Simulation summary

MACE-MPA-0 (machine-learned potential) predicts that BaRh2GeAs [I4mm] (+3% biaxial strain in the (001) plane, other dimensions held) has a strain energy E_s of 20.65 meV atom⁻¹ and a direction-averaged in-plane stress σ_ip (positive for tension) of 4.588 GPa.
PET-OMat-S (machine-learned potential) gives Zr2PdAl3 [R-3m] (-1.5% uniaxial strain along [1-100]) (remark: without LO-TO splitting) a highest Γ-point phonon frequency of 453 1/cm.
HSEsol predicts that Ag2GeTe2O [Cmc2_1] has a computed energy gap of 0.53 eV.
MS2 gives Mo3Al5 [Cmmm] a density of states within about 0.2 eV of the Fermi energy of 0.628 states/eV per atom.
r²SCAN predicts that BeZn3SeTeS2 [Pmm2] has a highest phonon frequency at q = 0 for the cell used in the calculation of 496.8 1/cm and an excess enthalpy over a mechanical mixture of Pmm2 BeZn3SeTe3 and Pmm2 BeZn3SeS3 of 37.93 meV atom⁻¹.
HSEsol gives Li2GaScO4 [I-4] a B_0 of 88 GPa.
HSE06+D3(BJ) gives AsP [P-3m1] (at a pressure of 6 GPa) (remark: without LO-TO splitting) a highest Γ-point phonon frequency of 451 1/cm.
HSE06 gives InFeF6 [P-1] (-1.5% axial strain in the [11-20] direction) (remark: doubtful: two programs disagree under PBEsol) an a-axis length of 5.388 Å and a unit-cell edge length b of 5.425 Å.
r2SCAN+rVV10 gives Pb2TeBr2 [C2/m] a volume per atom of 34.8 A^3/atom.
r²SCAN predicts that YInO2S [P4mm] has an E_f of -2.49 eV per atom.
PBEsol+DMFT predicts that CrAg5 [Cmmm] has a computed energy gap of 0.00 eV.
PBEsol gives Ba2Al3GaO8 [P1] a Voigt–Reuss–Hill shear modulus of 38.54 GPa, a VRH Young's modulus of 99.76 GPa, a highest phonon frequency at q = 0 for the cell used in the calculation of 885.0 1/cm, an isotropic Poisson ratio (VRH) of 0.294, a polycrystalline longitudinal sound velocity of 5.498 km/s and a S-wave velocity of the polycrystalline material of 2.969 km/s.
r²SCAN gives CaMgS2 [P4/mmm] (+1.2% (001) biaxial strain) a computed smallest direct gap of 2.885 eV.
Experiment gives unstrained Ni3In (P63/mmc) a band gap of 0 eV (a metal, no gap). r2SCAN+rVV10 gives Ni3In [Pm-3m] (+2% uniaxial strain along [110], other dimensions held) a computed energy gap of 0.00 eV.
PBEsol gives Si3Ge2Sn [P3m1] a density of states within about 0.2 eV of the Fermi energy of 0.104 states/eV per atom, a Voigt–Reuss–Hill shear modulus of 42.24 GPa, a VRH Young's modulus of 105.9 GPa, a c11 of 127.8 GPa, a c12 of 45.73 GPa and a c13 of 35.72 GPa.
r²SCAN gives CoNi3S4 [P-43m] a volume per atom of 16.4 A^3/atom.
HISS gives HgBe2ZnS2Se2 [Cmm2] a computed energy gap of 2.79 eV.
SevenNet-0 (machine-learned potential) gives Ni2AuSi [P4/mmm] a Voigt–Reuss–Hill shear modulus of 37.32 GPa, a VRH Young's modulus of 104.7 GPa, a c11 of 247.8 GPa, a c12 of 130.5 GPa, a c13 of 157.9 GPa and a c33 of 228.2 GPa.
r²SCAN predicts that Cs3TaO2S2 [Imm2] has an electron effective mass of 0.56 m₀.
LDA predicts that NbSn2PtTe8 [P2/m] (remark: doubtful: it relaxed to a cell whose proportions differ from the given one's by over 8%) has a density of states within about 0.4 eV of the Fermi energy of 0.588 states/eV per atom.
LDA gives KH [Pm-3m] (on the lattice of RbH) a computed smallest direct gap of 3.111 eV.
PBEsol predicts that HfScAu8Zn2 [P-1] (at 4.5 GPa) has a volume per atom of 16.5 A^3/atom.
AM05 gives NbRu2 [Immm] a density of states within about 0.2 eV of the Fermi energy of 1.319 states/eV per atom and an average electron speed at the Fermi level of 3.515 10⁵ m/s.
r²SCAN predicts that FeWB4 [Immm] has a total magnetic moment per atom of 0.64 μ_B/atom.
PET-OMat-S (machine-learned potential) gives SrRhNiGa2 [I-4m2] a Voigt–Reuss–Hill shear modulus of 32.64 GPa, a VRH Young's modulus of 84.64 GPa, a c11 of 110.7 GPa, a c12 of 49.44 GPa, a c13 of 56.11 GPa and a c33 of 83.31 GPa.
PET-OMAD-S (machine-learned potential) gives Cd4SSe2Te [P-4m2] a Voigt–Reuss–Hill shear modulus of 15.04 GPa, a VRH Young's modulus of 41.02 GPa, a c11 of 76.28 GPa, a c12 of 31.82 GPa, a c13 of 44.27 GPa and a c33 of 60.04 GPa.
PET-OMat-S (machine-learned potential) predicts that TaRh2Zn [I4/mmm] has a volume per atom of 14.9 A^3/atom.
AM05 gives Au2Ag [I4/mmm] (lattice parameters set to Au2In values) a computed energy gap of 0.00 eV.
LDA predicts that Sn3Si5 [R3m] (lattice parameters set to Ge3Si5 values) has a density of states within about 0.2 eV of the Fermi energy of 0.217 states/eV per atom.
HSEsol predicts that W2Mo2Si7Ge [I4mm] has a density of states within about 0.4 eV of the Fermi energy of 0.065 states/eV per atom.
HSE06 gives Hf3Sc5In [Imm2] a density of states within about 0.4 eV of the Fermi energy of 1.047 states/eV per atom and an excess enthalpy over a mechanical mixture of I4/mmm Sc8In and I4/mmm Hf8In of 57.79 meV atom⁻¹.
PBEsol predicts that TlAlPAs [Cc] (remark: without LO-TO splitting) has a highest Γ-point phonon frequency of 430 1/cm.